[GGA-PBEsol] MgGeN2 (P3m1), +3% biaxial strain in (0001), no Poisson relaxation: calculated bandgap energy = 0.0 eV [experiment: MgGeN2 (Pna21): band gap = 4.28 eV (film, optical transmittance)]
[r²SCAN] B1 AlN, (111) biaxial strain, ε = -0.8%: atomic volume = 8 Å3/atom [experiment: unstrained AlN (P63mc): volume = 10.43 Å³/atom (diffraction)]
[HSE06@PBE] CaI2 (P63mc): calculated bandgap energy = 4.6 eV [experiment: CaI2 (P-3m1): band gap = 6.0 eV]
[rSCAN] WS2, 2D sheet: lowest zone-center optical phonon frequency (negative if imaginary) = 296.2 cm-1
[PET-MAD-S 1.6 (machine-learned potential)] Li2AgSn (F-43m), under 10 GPa pressure: atomic volume = 15 Å3/atom [experiment: Li2AgSn (F-43m) at ambient pressure: volume = 17.58 Å³/atom (diffraction)]
[GGA-PBE] WN (P63mc): atomic volume = 12 Å3/atom [experiment: WN (P-6m2): volume = 10.23 Å³/atom (diffraction)]
[GGA-PBEsol] cubic BaSnO3 (Pm-3m): lowest zone-center optical phonon frequency (negative if imaginary) = 120.9 cm-1
[PBEsol+U] ScBi2FeO6 (R3), -1.2% axial strain in the [0001] direction: max. atomic spin moment m_s = 4.180 Bohr magnetons
[PBE+D3(BJ)] Sn2S3Te (P3m1), (0001) biaxial strain, ε = -1.2%: D(E) averaged from about 0.4 eV below to about 0.4 eV above E_F = 0.284 states/eV per atom, energy relative to the unstrained structure = 2.567 meV atom⁻¹, ⟨σ_∥⟩ (tension positive) = -1.409 GPa
[non-SCC DFTB (tight binding)] SiO2 (P1), (001) biaxial strain, ε = -2%: atomic volume = 16 Å3/atom [experiment: unstrained SiO2 (P1): volume = 14.74 Å³/atom (diffraction)]
[PET-OMat-S+D3(BJ) (machine-learned potential)] Mg2SnSiN4 (I-4), +1.5% biaxial strain in the (001) plane: energy relative to the unstrained structure = 1.910 meV atom⁻¹, ⟨σ_∥⟩ (tension positive) = 1.750 GPa
[LDA] V2Se3Te (Pmn21), in the unit cell of Mo2Se3Te: net magnetic moment μ = 0.3 Bohr magnetons per atom
[LDA] full-Heusler TiCo2Sn: atomic volume = 13 Å3/atom [experiment: volume = 14.02 Å³/atom (diffraction)]
[r²SCAN] CaMnF4 (I4/mcm), +2.4% biaxial strain in the (001) plane, other dimensions held: net magnetic moment μ = 0.8 Bohr magnetons per atom
[LDA] Ba2TiSnO6 (P4/mmm): calculated smallest valence-to-conduction band gap at the same k-point = 2.921 eV
[RPBE] Cd4Se3S (Pm-3m) (remark: doubtful): D(E) averaged from about 0.2 eV below to about 0.2 eV above E_F = 0.121 states/eV per atom
[r²SCAN] HfNbO4 (P21): D(E) averaged from about 0.4 eV below to about 0.4 eV above E_F = 0.462 states/eV per atom
[PBE+D3(BJ)] In2SeS (P-3m1): average nearest-neighbour interatomic distance = 2.598 Å, lattice parameter a = 3.957 Å, average nearest-neighbor distance at the 4-coordinate In site = 2.647 Å
[rigid-ion Morse (force field)] Ba2CaTi3O9 (P4/mmm): lowest zone-center optical phonon frequency (negative if imaginary) = 92.52 cm-1
[GW (G0W0 from PBE)] HfZrO4 (P-4m2), (001) biaxial strain, ε = +1.5%: calculated bandgap energy = 5.6 eV
[r²SCAN] Ge2Sb2S5 (Cm): heat of formation = -0.2 eV/atom
[WC] Ca2P (R-3m): D(E) averaged from about 0.2 eV below to about 0.2 eV above E_F = 0.625 states/eV per atom, ⟨v_F⟩ = 2.907 10⁵ m/s
[optB88-vdW] glaserite K3NaS2O8: atomic volume = 14 Å3/atom [experiment: volume = 14.59 Å³/atom (diffraction)]
[GGA-PBEsol] w-BN (P63mc), +2% axial strain in the [11-20] direction: atomic volume = 6 Å3/atom [experiment: unstrained BN (F-43m): volume = 5.91 Å³/atom (diffraction)]
[GGA-PBE] In5AlSb6 (Cm), -0.75% uniaxial strain along [010]: lattice parameter a = 24.18 Å, lattice constant b = 4.616 Å, lattice parameter c = 8.059 Å, density = 5.216 g/cm³, average nearest-neighbour interatomic distance = 2.811 Å, minimum distance from Sb to its nearest neighbors = 2.718 Å
[revTPSS] HfSn2SiO8 (Cmmm): conduction-band effective mass = 0.28 m_0
[HSE] orthorhombic ZnSiN2 (Pna21): calculated bandgap energy = 4.9 eV
[GGA-PBEsol] RuCuAl2 (P4/mmm) (remark: without LO-TO splitting): highest Γ-point phonon frequency = 411 cm-1
[GGA-PBEsol] MgAlPO5 (P21/c), +1.12% shear strain between [010] and [001]: average nearest-neighbour interatomic distance = 1.651 Å, minimum distance from P to its nearest neighbors = 1.538 Å, distance from P to its farthest first-shell neighbor = 1.548 Å
[GGA-PBE] TiTaAl2 (P4/mmm): density = 7.153 g/cm³, average nearest-neighbour interatomic distance = 2.829 Å, lattice parameter a = 4.001 Å, lattice parameter c = 4.100 Å, average nearest-neighbor distance at the 12-coordinate Al site = 2.853 Å
[GGA-PBE] B20 CoSi (P213): Hill-averaged shear modulus G_H = 117.0 GPa, VRH Young's modulus = 298.0 GPa, C11 = 368.0 GPa, C44 = 120.9 GPa, aggregate shear-wave velocity V_S = 4.193 km/s, Debye characteristic temperature from elastic data = 627.6 K [experiment: C11 = 354.3 GPa (single crystal, 6.5 K, sound velocities), C44 = 118.5 GPa (single crystal, 6.5 K, sound velocities), Debye temperature = 510 K (calorimetric)]
[PET-OMat-S (machine-learned potential)] Cr3TaCN3 (P3m1): heat of formation = -0.5 eV/atom